Computed values

DFT-r2SCAN gives C2 Gd1 Re1 (space group P63/mmc) a modulus of rigidity of 146 GPa and a Young's modulus of 366 GPa.
DFT-r2SCAN gives Ru2 Si1 Ti1 (space group Fm-3m) a modulus of rigidity of 149 GPa and a Young's modulus of 377 GPa.
DFT-PBE predicts that Ga1 Y1 (space group Cmcm) has a modulus of rigidity of 42.8 GPa and a Young's modulus of 106 GPa.
DFT-r2SCAN gives C1 Lu1 Ni1 (space group P42/mmc) a modulus of rigidity of 71 GPa and a Young's modulus of 185 GPa.
DFT-PBE gives alpha-Mg3Bi2 (space group P-3m1) a modulus of rigidity of 14 GPa and a Young's modulus of 38 GPa. As measured, it has a shear modulus of 13.4 GPa (resonant ultrasound spectroscopy) and a Young's modulus of 36 GPa (by resonant ultrasound spectroscopy).
r2SCAN+rVV10 predicts that C1 N4 Zr2 (space group P-3m1) has a modulus of rigidity of 27 GPa and a Young's modulus of 76 GPa.
DFT-r2SCAN predicts that BiB3O6 (space group R3) has a modulus of rigidity of 63 GPa and a Young's modulus of 167 GPa.
DFT-r2SCAN predicts that CaRuP (space group P4/nmm) has a modulus of rigidity of 39 GPa and a Young's modulus of 89 GPa.
DFT-r2SCAN gives Ge2 Li2 Th1 (space group P4/nmm) (without spin polarization) a modulus of rigidity of 36 GPa and a Young's modulus of 92 GPa.
DFT-r2SCAN predicts that Cr1 Nb1 Ni2 Sn2 (space group P63/mmc) has a modulus of rigidity of 64 GPa and a Young's modulus of 166 GPa.
DFT-r2SCAN gives Fe2TiAl (space group Fm-3m) a modulus of rigidity of 113 GPa and a Young's modulus of 283 GPa.
r2SCAN+rVV10 gives NaAuO2 (sodium aurate) (space group C2/m) a modulus of rigidity of 34 GPa and a Young's modulus of 88 GPa.